{"compound": "Al₂Mg₃O₆", "space_group": "R3m", "method": "r²SCAN+rVV10", "hole mass (harmonic mean over directions) [m_e]": 2.953}
{"compound": "Zn₃Mg₂Se₂O₃", "space_group": "P1", "method": "GGA-PBEsol", "calculated band gap [eV]": 1.1}
{"compound": "ZrP12", "space_group": "Fm-3m", "method": "HSE", "volume [Å³ per atom]": 19}
{"compound": "In₂AgCuNi₂", "space_group": "Amm2", "method": "GGA-PBEsol", "energy of formation [eV per atom]": 0.0}
{"compound": "Ni₃Pt₄W₂", "space_group": "C2/m", "method": "GGA-PBEsol", "lowest optical phonon at the zone centre (negative if imaginary) [cm⁻¹]": 80.08}
{"compound": "Pt5ZnP", "space_group": "P4/mmm", "method": "GGA-PBEsol", "volume [Å³ per atom]": 15}
{"compound": "TaMoTiC₃", "space_group": "P3m1", "system": "-1% [0001] uniaxial strain", "method": "GGA-PBEsol", "calculated band gap [eV]": 0.0}
{"compound": "Al₂ZnGeO₆", "space_group": "R3", "method": "WC", "calculated smallest direct gap [eV]": 3.499}
{"compound": "Zn₄Mg₃Te₇", "space_group": "Cm", "system": "in the Cd₃Zn₄Te₇ lattice", "method": "GGA-PBEsol", "bulk modulus [GPa]": 42}
{"compound": "Bi₂SnCd", "space_group": "P4/mmm", "method": "PET-OMat-S (machine-learned potential)", "shear modulus (Hill average) [GPa]": 8.77, "Young's modulus (Hill average) [GPa]": 24.80, "elastic constant C11 [GPa]": 58.06, "elastic constant C12 [GPa]": 54.32, "elastic constant C13 [GPa]": 28.06, "elastic constant C33 [GPa]": 92.04}
{"compound": "C7H6FN3O4S2", "space_group": "P1", "system": "+2.4% biaxial strain in the (001) plane, other dimensions held", "method": "HSE06+D3", "mean distance to the nearest neighbour [Å]": 1.228, "shortest distance from N to its first shell of neighbours [Å]": 1.014, "longest distance from N to its first shell of neighbours [Å]": 1.295}
{"compound": "SrPdBr6", "space_group": "R-3", "method": "GGA-PBEsol", "remark": "doubtful", "mean electronic relative permittivity": 7.391, "long-wavelength refractive index (mean over directions)": 2.719}
{"compound": "Ir₂FeMo", "space_group": "P4/mmm", "method": "r²SCAN+SOC", "volume [Å³ per atom]": 13}
{"compound": "AgCo", "space_group": "P3m1", "system": "in the CoCu lattice", "method": "GGA-PBEsol", "density of states within about 0.2 eV of the Fermi level [states/eV per atom]": 0.615, "mean Fermi velocity [10⁵ m/s]": 4.282, "spin polarisation near the Fermi level [%]": -52.57, "largest spin moment on one atom [μB]": 1.483, "magnetocrystalline anisotropy (positive for an easy axis) [meV/atom]": 0.094, "magnetocrystalline anisotropy per volume (positive for an easy axis) [MJ/m³]": 1.394}
{"compound": "C₁₆H₂₂Br₆F₂P₂Sn", "space_group": "P-1", "method": "vdW-DF2", "mean electron mass [electron masses]": 1.62}
{"compound": "Y2GeC", "space_group": "P63/mmc", "method": "r²SCAN", "energy of formation [eV per atom]": -0.6}
{"compound": "anatase-type stannic oxide", "method": "HSE", "density [g/cm³]": 6.166, "mean distance to the nearest neighbour [Å]": 2.051, "lattice constant a [Å]": 3.988, "lattice constant c [Å]": 10.21, "mean distance from the Sn site to its 6 nearest neighbours [Å]": 2.058, "experiment": "SnO2 (cassiterite, P42/mnm): density 6.95 g/cm³ (single crystal)"}
{"compound": "PdCo", "space_group": "Pm-3m", "method": "GGA-PBEsol", "density of states within about 0.2 eV of the Fermi level [states/eV per atom]": 1.613, "mean Fermi velocity [10⁵ m/s]": 2.444, "spin polarisation near the Fermi level [%]": -87.48, "largest spin moment on one atom [μB]": 1.942, "experiment": "PdCo (alloy, Fm-3m): ordered moment 2 μB (for Co, neutron diffuse scattering)"}
{"compound": "Ga₂CuSc₂", "space_group": "Amm2", "method": "AM05", "density of states within about 0.2 eV of the Fermi level [states/eV per atom]": 0.735}
{"compound": "ZrMnCoSn", "space_group": "F-43m", "method": "PET-OMat-S (machine-learned potential)", "shear modulus (Hill average) [GPa]": 85.89, "Young's modulus (Hill average) [GPa]": 216.0, "elastic constant C11 [GPa]": 267.5, "elastic constant C12 [GPa]": 88.72, "elastic constant C44 [GPa]": 83.65, "Poisson's ratio (Hill average)": 0.257}
{"compound": "Pb2CdSnTe4", "space_group": "Cccm", "system": "+0.8% uniaxial strain along [100]", "method": "r²SCAN", "longest distance from Sn to its first shell of neighbours [Å]": 3.196, "mean transverse strain [%]": -0.244}
{"compound": "NiSr₂O₄", "space_group": "Fd-3m", "method": "r²SCAN", "volume [Å³ per atom]": 15}
{"compound": "Bi₂Pb₇", "space_group": "P-31m", "method": "GGA-PBEsol", "volume [Å³ per atom]": 30}
{"compound": "carbon disulphide (CS₂)", "space_group": "Cmce", "system": "pressurized to 1.5 GPa", "method": "HSE06+BSE", "binding energy of the lowest direct exciton [eV]": 1.469}